MS-B86bl predicts that tetragonal AlPt$_2$CaSi (P4/nmm) has a volume of 18.0 Å³ per atom.

r2SCAN+D3(BJ) gives trigonal antimony selenobromide (P3m1) a volume of 29.8 Å³ per atom.

DFT (PBEsol) predicts that Nb2Si (I4/mcm) has a volume of 16.0 Å³ per atom.

In experiments on Ti3C2Si (P63/mmc), the volume is 11.89 Å³/atom (diffraction). DFT (PBEsol) predicts that hexagonal Ti$_3$C$_2$Si (P6$_3$/mmc) has a volume of 11.7 Å³ per atom.

PET-OMat-S (machine-learned potential) gives monoclinic PdSrP$_6$ (C2/m) a volume of 22.3 Å³ per atom.

In experiments on Ca3SiO (Pnma), the volume is 20.98 Å³/atom (diffraction). MACE-MPA-0+D3(BJ) (machine-learned potential) predicts that orthorhombic Ca$_3$SiO (Imma) has a volume of 20.7 Å³ per atom.

r2SCAN+D3(BJ) gives hexagonal SiHBr$_3$ (P6$_3$) a volume of 29.8 Å³ per atom.

DFT (PBEsol) gives orthorhombic FeMnGe (Pmmn) a volume of 12.6 Å³ per atom.